{"compound": "C10H4Cl2N2S", "space_group": "P-1", "system": "at 1.5 GPa", "method": "HSE06+D3", "mean atomic volume [Å³ per atom]": 11.8, "measured": "C10H4Cl2N2S (P-1) at ambient pressure: volume 13.25 Å³/atom (299 K, diffraction)"}
{"compound": "beryllium iron germanide (Be4FeGe)", "space_group": "F-43m", "system": "in the Be4FeSi lattice", "method": "r²SCAN", "aggregate compressional wave velocity VP [km/s]": 8.472, "transverse acoustic velocity vT in polycrystalline form [km/s]": 5.054, "θD^el [K]": 826.6}
{"compound": "Y3NiZn2Al3 intermetallic", "space_group": "P-62m", "system": "+2% strain applied along the [0001] axis", "method": "vdW-DF2", "mean atomic volume [Å³ per atom]": 20.7}
{"compound": "MnAu4Mg3 intermetallic", "space_group": "I4/mmm", "method": "MS-PBEl", "electronic density of states near the Fermi level (within about 0.2 eV) [states/eV per atom]": 0.306, "spin polarization near EF [%]": -7.36, "highest spin magnetic moment among all atomic sites [Bohr magnetons]": 4.104}
{"compound": "strontium hafnium titanium oxide (Sr3HfTiO7)", "space_group": "I4mm", "system": "biaxial ε∥ = +0.75%, (110) plane", "method": "GGA-PBEsol", "mean atomic volume [Å³ per atom]": 13.8}
{"compound": "Ga3Al3P4N2", "space_group": "P3m1", "method": "r²SCAN", "bulk modulus B [GPa]": 108}
{"compound": "C20H10N4O2", "space_group": "P-1", "system": "at 3 GPa", "method": "HSE06+D3(BJ)", "CBM effective mass [m_0]": 1.37}
{"compound": "Pb4Mg2Se5Te", "space_group": "P-3m1", "method": "r²SCAN", "hole effective mass (harmonic mean over directions) [m_0]": 0.174}
{"compound": "ScAl3BN5", "space_group": "Cm", "method": "PET-OMat-S (machine-learned potential)", "remark": "without LO-TO splitting", "maximum zone-center phonon frequency (no LO-TO splitting) [1/cm]": 872}
{"compound": "YScN2", "space_group": "R-3m", "method": "GGA-PBEsol", "mean atomic volume [Å³ per atom]": 12.7}
{"compound": "F1 O1 V1", "space_group": "P4_12_12", "method": "HSE", "highest spin magnetic moment among all atomic sites [Bohr magnetons]": 1.640}
{"compound": "lutetium silver sulfide (LuAgS2)", "space_group": "I4_1md", "method": "LDA+U", "hole effective mass (harmonic mean over directions) [m_0]": 0.531}
{"compound": "TiCu6Al6 intermetallic", "space_group": "Immm", "method": "EAM (force field)", "remark": "without LO-TO splitting", "maximum zone-center phonon frequency (no LO-TO splitting) [1/cm]": 320}
{"compound": "Al2 B2 N1 P3", "space_group": "P3m1", "system": "-1% strain applied along the [11-20] axis", "method": "r²SCAN", "electronic density of states near the Fermi level (within about 0.2 eV) [states/eV per atom]": 0.056, "E_strained − E_unstrained [meV per atom]": 1.156, "stress along the uniaxial loading direction (positive for tension) [GPa]": -2.520}
{"compound": "cesium calcium copper sulfide (Cs2CaCu2S4)", "space_group": "C2/m", "method": "PET-OMAD-S (machine-learned potential)", "arithmetic mean of the Voigt and Reuss shear moduli [GPa]": 16.05, "aggregate Young's modulus Y (VRH) [GPa]": 41.39, "Poisson's ratio (Hill)": 0.289, "aggregate compressional wave velocity VP [km/s]": 3.567, "transverse acoustic velocity vT in polycrystalline form [km/s]": 1.943, "θD^el [K]": 222.6}
{"compound": "U3Si", "space_group": "I4/mcm", "method": "r2SCAN-L", "mean atomic volume [Å³ per atom]": 19.4, "measured": "volume 19.77 Å³/atom (diffraction)"}